First-principles data

crystal  symmetry  functional  ρ<sub>calc</sub> [g/cm3]  average nearest-neighbor distance [angstrom]  lattice parameter a [angstrom]  lattice parameter b [angstrom]  cell parameter along the c axis [angstrom]  mean Ca-site bond distance (CN = 6) [angstrom]  expt.
CaSO<sub>4</sub>  Cmcm  DFT-r2SCAN  2.731  1.615  5.346  8.185  7.566  2.374  density = 2.9 g/cm³ (anhydrite, specific gravity), a = 6.995, b = 6.245, c = 6.993 Å (diffraction, on the paper's own axes)